r2SCAN meta-GGA gives KFeO2 (I-42d) a formation energy per atom of -1.81 eV per atom. In experiments on KFeO2 (Pbca), the formation enthalpy is -691 kJ/mol, or -1.79 eV/atom (298 K, thermochemical tables).